Computed values

* Al2As3Ga3P2 (space group C2, no. 5), Cd at the Ga position (Cd_Ga) (next to 3 As and 1 P), 1 in every 9 substituted: DFT-LDA calculated largest gap near EF 1.229 eV, calculated HOMO-LUMO gap 0.000 eV
* CsRbSbTl(010) slab (space group Imm2, no. 44), 9.3 Å slab: GGA-PBEsol electron affinity 2.18 eV
* FeRe4Si3 (space group I4/mcm, no. 140): r²SCAN+SOC DOS within ~0.4 eV of EF 0.667 states/eV per atom, maximum spin magnetic moment on a single atom 2.533 Bohr magnetons, magnitude of the largest atomic orbital magnetic moment 0.047 Bohr magnetons
* 2H-tungsten telluride (space group P63/mmc, no. 194), ultrathin sheet, 4L: DFT-LDA VBM depth below vacuum 4.93 eV
* AlB4N5 (space group I-4, no. 82): evGW0@r²SCAN calculated largest gap near EF 5.552 eV, calculated HOMO-LUMO gap 5.552 eV
* ScZn2Zr(110) slab (space group Fm-3m, no. 225), 4.7 Å slab: OFR2 electron work function 3.42 eV
* AgLaMg2 (space group F-43m, no. 216), Au at the Mg position (Au_Mg) (next to 4 Ag and 4 Mg), 1 in every 16 substituted: HSE DOS within ~0.4 eV of EF 0.501 states/eV per atom
* CoCu (space group P3m1, no. 156), Ni at the Cu position (Ni_Cu) (site 4 of 4), dopant: Ni, 25%: PBEsol+DMFT largest persistent d-electron local moment in the paramagnet 0.844 Bohr magnetons, instantaneous d-shell moment (maximum over sites) 1.630 Bohr magnetons
* Pt2Si2Zr (space group P4/nmm, no. 129): PET-OMat-S (machine-learned potential) (remark: without LO-TO splitting) maximum zone-center phonon frequency (no LO-TO splitting) 442 1/cm
* SrCa5Ag6 (space group P2/m), neutral Ag vacancy (next to 6 Ag, 6 Ca and 2 Sr), 24-atom cell, from the pure elements: optB88-vdW (remark: doubtful: it includes the strain energy of another functional's geometry) energy of formation 0.86 eV
* AtCd4Cl7 (space group P1, no. 1): HSE (remark: doubtful: it relaxed to a cell whose proportions differ from the given one's by over 8%) mean atomic volume 38.4 Å³/atom
* Cu3FS3Te (space group R3m, no. 160), neutral Cu-on-S antisite defect (Cu_S), pure-element reservoirs, 32-atom supercell: GGA-PBEsol energy of formation 1.66 eV
* high-pressure uranium(VI) oxide(100) slab, 5.2 Å slab: N12 calculated E_gap 2.00 eV; vs experiment: bulk UO3 (phase not stated): band gap 2.3 eV
* Au5Ba4Sr(110) slab (space group P4/mmm, no. 123), 5.5 Å slab: HSE calculated E_gap 0.00 eV
* lanthanum vanadate (LaVO4) (space group P21/c, no. 14): DD-r²SCANH calculated largest gap near EF 6.253 eV, calculated HOMO-LUMO gap 6.253 eV; vs experiment: band gap 3.5 eV (monoclinic monazite, powder)
* Y3Co2Sn3 (space group C2/m), (010) surface, 6.5 Å film: GGA-PBEsol DOS within ~0.2 eV of EF 0.974 states/eV per atom
* CoCr2GaO6 (space group R3, no. 146): GGA-PBEsol elastic stiffness c13 176.1 GPa, elastic stiffness c33 338.2 GPa, elastic stiffness c44 121.5 GPa, maximum spin magnetic moment on a single atom 2.456 Bohr magnetons, Hill-averaged Poisson ratio 0.307
* GaIn2Se3 (space group C2/m, no. 12), neutral Ga vacancy (V_Ga), 36 atoms/cell: DFT-LDA total spin magnetic moment of the cell 1 Bohr magnetons, maximum spin magnetic moment on a single atom 0.515 Bohr magnetons
* Ru3CuAl4 (space group Pmmm), neutral Ru vacancy (14-fold site), 32-atom cell: DFT-LDA DOS within ~0.4 eV of EF 0.368 states/eV per atom
* GaI5Na4(100) slab (space group C2/m, no. 12), 6.6 Å slab: SCAN VBM depth below vacuum 5.25 eV
* Ti3IrCo2 (space group P-3m1), (10-10) surface, 11.0 Å film: r²SCAN (remark: doubtful) calculated E_gap 0.00 eV
* beta-Al2TiO5 (space group Cmcm), Cd substituting for Al, 1 in 12: HSE (remark: doubtful: it includes the strain energy of another functional's geometry) substitution energy 8.49 eV
* AuCuGe2Sr(100) slab (space group I-4m2, no. 119), 10.9 Å slab: r²SCAN (remark: doubtful) DOS within ~0.2 eV of EF 0.456 states/eV per atom
* zinc-blende indium(III) arsenide (space group F-43m, no. 216), Ag at the In position (Ag_In), 1 in every 16 substituted: PET-OMat-S (machine-learned potential) substitution energy 1.66 eV